{"compound": "Ba₃Sn₂ intermetallic", "space_group": "P4/mbm", "system": "temperature: 300", "method": "Boltzmann equation in the hybrid HSE06", "remark": "without scattering by electrons; metallic, and in good metals electrons carry most of the heat; the lattice part leaves out scattering by electrons, so may be too high", "mean lattice thermal conductivity at 300 K by the Boltzmann equation in HSE06 [W/(m K)]": 0.81, "lattice thermal conductivity in HSE06 at 300 K in the worst direction [W/(m K)]": 0.79, "ratio of the lattice thermal conductivity in HSE06 at 300 K in the best direction to that in the worst": 1.06}
{"compound": "magnesium zirconate", "space_group": "R3̄", "system": "temperature: 300", "method": "Boltzmann equation in the hybrid HSE06", "mean lattice thermal conductivity at 300 K by the Boltzmann equation in HSE06 [W/(m K)]": 8.46, "lattice thermal conductivity in its worst direction at 300 K by the Boltzmann equation in HSE06 [W/(m K)]": 8.45, "ratio of the best direction's lattice thermal conductivity to the worst's at 300 K by the Boltzmann equation in HSE06": 1.00, "mean width of the phonons, as a share of their frequency, in HSE06 at 300 K [%]": 2.0, "share of the lattice thermal conductivity that is tunnelling between modes in HSE06 at 300 K [%]": 4.98}
{"compound": "GeTeS", "space_group": "P2₁/c", "system": "temperature: 300", "method": "Boltzmann equation in the hybrid HSE06+D3", "remark": "relaxed again to a volume 8% smaller than its try's", "mean lattice thermal conductivity at 300 K by the Boltzmann equation in HSE06 [W/(m K)]": 1.29, "lattice thermal conductivity in its worst direction at 300 K by the Boltzmann equation in HSE06 [W/(m K)]": 0.76, "ratio of the best direction's lattice thermal conductivity to the worst's at 300 K by the Boltzmann equation in HSE06": 2.50, "mean width of the phonons, as a share of their frequency, at 300 K by the Boltzmann equation in HSE06 [%]": 2.01, "share of the lattice thermal conductivity that is tunnelling between modes at 300 K by the Boltzmann equation in HSE06 [%]": 7.03}
{"compound": "tin sesquioxide", "space_group": "R3̄", "system": "temperature: 300", "method": "Boltzmann equation in the hybrid HSE06+D3", "mean lattice thermal conductivity at 300 K by the Boltzmann equation in HSE06 [W/(m K)]": 18.94, "mean width of the phonons, as a share of their frequency, at 300 K by the Boltzmann equation in HSE06 [%]": 1.10, "share of the lattice thermal conductivity that is tunnelling between modes at 300 K by the Boltzmann equation in HSE06 [%]": 1.00}
{"compound": "Ca₂Mn₃O₈ (calcium manganese oxide)", "space_group": "C2/m", "system": "temperature: 300", "method": "Boltzmann equation in the hybrid HSE06", "remark": "without scattering by spins", "mean lattice thermal conductivity at 300 K by the Boltzmann equation in HSE06 [W/(m K)]": 16.51, "lattice thermal conductivity in HSE06 at 300 K in the worst direction [W/(m K)]": 11.81, "ratio of the lattice thermal conductivity in HSE06 at 300 K in the best direction to that in the worst": 1.74}
{"compound": "barium yttrium oxide", "space_group": "Pnma", "system": "temperature: 300", "method": "Boltzmann equation in the hybrid HSE06", "mean lattice thermal conductivity at 300 K by the Boltzmann equation in HSE06 [W/(m K)]": 4.97, "lattice thermal conductivity in its worst direction at 300 K by the Boltzmann equation in HSE06 [W/(m K)]": 3.09, "ratio of the best direction's lattice thermal conductivity to the worst's at 300 K by the Boltzmann equation in HSE06": 2.63, "mean width of the phonons, as a share of their frequency, at 300 K by the Boltzmann equation in HSE06 [%]": 2.27, "share of the lattice thermal conductivity that is tunnelling between modes at 300 K by the Boltzmann equation in HSE06 [%]": 7.93, "experimental value": "thermal conductivity = 3.1 W/(m K) (orthorhombic, 298 K)"}
{"compound": "orthorhombic magnesium silicon nitride", "space_group": "Pna2₁", "system": "temperature: 300, grain: 1000", "method": "Boltzmann equation in the hybrid HSE06", "mean lattice thermal conductivity at 300 K by the Boltzmann equation in HSE06 [W/(m K)]": 58.49, "lattice thermal conductivity in its worst direction at 300 K by the Boltzmann equation in HSE06 [W/(m K)]": 53.50, "ratio of the best direction's lattice thermal conductivity to the worst's at 300 K by the Boltzmann equation in HSE06": 1.14, "mean width of the phonons, as a share of their frequency, at 300 K by the Boltzmann equation in HSE06 [%]": 0.42, "share of the lattice thermal conductivity that is tunnelling between modes at 300 K by the Boltzmann equation in HSE06 [%]": 0.54, "mean lattice thermal conductivity in grains of 1000 nm at 300 K by the Boltzmann equation in HSE06 [W/(m K)]": 43.84, "experimental value": "thermal conductivity = 21.9 W/(m K) (ceramic)"}
{"compound": "TlDy₃Te₂ (thallium dysprosium telluride)", "space_group": "Immm", "system": "temperature: 300", "method": "Boltzmann equation in the hybrid HSE06", "remark": "without scattering by electrons; metallic, and in good metals electrons carry most of the heat; the lattice part leaves out scattering by electrons, so may be too high", "mean lattice thermal conductivity at 300 K by the Boltzmann equation in HSE06 [W/(m K)]": 9.61, "lattice thermal conductivity in its worst direction at 300 K by the Boltzmann equation in HSE06 [W/(m K)]": 7.10, "ratio of the best direction's lattice thermal conductivity to the worst's at 300 K by the Boltzmann equation in HSE06": 2.00}
{"compound": "Cu2ZnSnS4", "space_group": "I-4", "system": "temperature: 300", "method": "Boltzmann equation in the hybrid HSE06", "mean lattice thermal conductivity at 300 K by the Boltzmann equation in HSE06 [W/(m K)]": 8.52, "lattice thermal conductivity in its worst direction at 300 K by the Boltzmann equation in HSE06 [W/(m K)]": 8.33, "ratio of the best direction's lattice thermal conductivity to the worst's at 300 K by the Boltzmann equation in HSE06": 1.07, "mean width of the phonons, as a share of their frequency, at 300 K by the Boltzmann equation in HSE06 [%]": 2.80, "share of the lattice thermal conductivity that is tunnelling between modes at 300 K by the Boltzmann equation in HSE06 [%]": 2.00, "experimental value": "thermal conductivity = 5.1 W/(m K) (single crystal, 295 K, 3-omega method)"}
{"compound": "scandium chromite", "space_group": "Pnma", "system": "temperature: 300", "method": "Boltzmann equation in the hybrid HSE06", "remark": "without scattering by spins", "mean lattice thermal conductivity at 300 K by the Boltzmann equation in HSE06 [W/(m K)]": 5.69, "lattice thermal conductivity in its worst direction at 300 K by the Boltzmann equation in HSE06 [W/(m K)]": 5.10, "ratio of the best direction's lattice thermal conductivity to the worst's at 300 K by the Boltzmann equation in HSE06": 1.29}